DFT-r2SCAN run on Sr2FeNbO6 (P21/c), (010) surface, 8.3 Å film (remark: not the ground state) finished: calculated electronic band gap = 0.8 eV; vs observed: bulk Sr2FeNbO6 (cubic double perovskite, Fm-3m): band gap = 2.06 eV
TM run on ScInS₃ (Cmc2₁), sheet, 2L finished: ionization energy = 6.5 eV
DFT-PBEsol run on HfZr5MnZn5 (Imm2) finished: electronic density of states near the Fermi level (within about 0.4 eV) = 0.558 states/eV per atom, ΔH_mix relative to Zr₆MnZn₅ (Immm) and Hf₆MnZn₅ (Immm) = -1.483 meV per atom
DFT-HSE06 run on Rh₇Ni₂ (P3̄1m), (0001) face, 12.8 Å thick finished: net magnetization = 0.5 μB/atom
DFT-r2SCAN run on Mg3Ga2O6 (R3m), neutral O vacancy (site 3 of 6), 33-atom cell finished: average outward movement of the atoms coordinating the defect site = -0.166 Å, greatest distance moved by any host atom = 0.166 Å
DFT-PBEsol run on Mg5PdCu4 (P4/mmm), (110) surface, 8.8 Å film finished: surface energy = 1.1 J/m²
DFT-PBEsol run on RaCa₂Sb₂ (P3̄m1) finished: B0 = 32 GPa
optB86b-vdW run on NaCdAs (Pnma), (001) face, 16.0 Å thick (remark: doubtful: it includes the strain energy of another functional's geometry) finished: surface energy = 0.6 J/m²
BLYP run on Cs₄PdPtTe₄ (C2/m) finished: electron band mass = 0.66 m₀
DFT (LDA) run on rock-salt YS (Fm-3m), Cl substituting for S, 1 in 16 finished: substitutional energy = 1.5 eV
DFT-r2SCAN run on In₃Te₄ (P4̄3m) finished: length of lattice vector a = 6.452 Å
DFT-HSE06 run on MgScGaSe₄ (P222) finished: crystallographic density Dx = 3.906 g cm⁻³, mean nearest-neighbour distance = 2.471 Å, length of lattice vector a = 5.390 Å, unit-cell edge length b = 5.981 Å, unit cell dimension c = 5.997 Å, mean Sc–neighbor distance (4 nearest neighbors) = 2.584 Å
DFT-r2SCAN run on Ag4Sn (I4/m) finished: electronic density of states near the Fermi level (within about 0.2 eV) = 0.249 states/eV per atom
DFT-r2SCAN run on Ni2B (I4/mcm), Cd substituting for Ni, 1 in 16 finished: electronic density of states near the Fermi level (within about 0.4 eV) = 0.566 states/eV per atom
DFT-PBEsol run on K2LiNiF6 (Fm-3m), Cs substituting for K, 1 in 6 finished: mean dopant-site bond length (CN = 12) = 2.951 Å, volume change per atom = 5.841 %
DD-r²SCANH run on MgVO₃ (Cmcm) (remark: doubtful) finished: calculated widest gap in the density of states around EF = 5.621 eV
DFT-HSE06 run on Pt₄SSe₆Te (P1), N-on-S substitution (N(S)), substituted fraction x = 1/4 finished: electronic density of states near the Fermi level (within about 0.4 eV) = 0.104 states/eV per atom
MACE-MPA-0 (machine-learned potential) run on ferrous tantalate (C2/m) finished: V/N = 13 Å3/atom; vs observed: FeTa2O6 (P42/mnm): volume = 11.52 Å³/atom (diffraction)
PBEsol+D3(BJ) run on cadmium monoxide (P6₃/m) finished: calculated lowest direct bandgap = 0.164 eV; vs observed: CdO (Fm-3m): smallest direct gap = 2.22 eV (polycrystal, optical, degenerate n-type, annealed at 800 C, Burstein shifted, photocurrent spectroscopy)
DFT-r2SCAN run on Au₄InSnSb₂ (I4/mmm), (100) face, 8.5 Å thick (remark: doubtful) finished: electronic density of states near the Fermi level (within about 0.2 eV) = 0.391 states/eV per atom
HSE06+D3(BJ) run on BiTe (P-3m1) finished: calculated gap between the highest occupied and lowest unoccupied levels = 0.000 eV
MACE-MPA-0 (machine-learned potential) run on Re2WNi12 (I4/m) finished: elastic stiffness constant C44 = 149.4 GPa, highest Γ-point phonon frequency of the simulation cell = 261.7 cm⁻¹, ΔH_mix relative to ReNi₄ (I4/m) and WNi₄ (I4/m) = -8.741 meV per atom, Hill-averaged Poisson ratio = 0.298, polycrystalline P-wave velocity = 5.792 km s⁻¹, vt (polycrystal) = 3.105 km s⁻¹
DFT-PBEsol run on Fe₄CoSi (P4/mmm) finished: electronic density of states near the Fermi level (within about 0.2 eV) = 0.633 states/eV per atom, spin polarization near EF = 16.85 %, G_VRH = 114.2 GPa, VRH Young's modulus = 294.5 GPa, elastic stiffness constant C11 = 328.3 GPa, elastic stiffness constant C12 = 175.0 GPa
DFT-r2SCAN run on LaPt₆Ge₃Si (P6̄m2), neutral vacancy on the Pt sublattice (V(Pt)) (4-fold site), calculated in a cell of 33 atoms finished: electronic density of states near the Fermi level (within about 0.4 eV) = 0.369 states/eV per atom
DFT-r2SCAN run on Ta₂Ge (I4/mcm) finished: electronic density of states near the Fermi level (within about 0.4 eV) = 0.557 states/eV per atom
DFT-r2SCAN run on NbGe (P2₁3) finished: V/N = 17 Å3/atom
DFT-PBEsol run on BeCdHg6Se8 (P-42m), neutral Se vacancy (next to 1 Cd and 3 Hg), 32-atom cell, from the pure elements finished: defect formation enthalpy ΔHf = 1.8 eV
DFT-HSE06 run on AgCuF₆ (R3̄), (112̄0) face, 7.9 Å thick finished: calculated electronic band gap = 1.3 eV
DFT (LDA) run on Sc4IrBi2 (I4/mcm), (101) surface, 12.3 Å film finished: vacuum work function = 3.9 eV
DFT (LDA) run on Nb2Ru (P-3m1), (10-10) surface, 15.6 Å film (remark: doubtful: it includes the strain energy of another functional's geometry) finished: surface energy = 2.9 J/m²
DFT-r2SCAN run on HfRu₂FeC (P2/m), Nb-on-Hf substitution (Nb(Hf)), substituted fraction x = 1/6 finished: electronic density of states near the Fermi level (within about 0.4 eV) = 0.434 states/eV per atom
DFT-PBEsol run on Pd₂AgS₃ (P3̄m1), neutral vacancy on the Pd sublattice (V(Pd)) (6-fold site), relative to the pure elements, supercell of 36 atoms finished: defect formation enthalpy ΔHf = 2.6 eV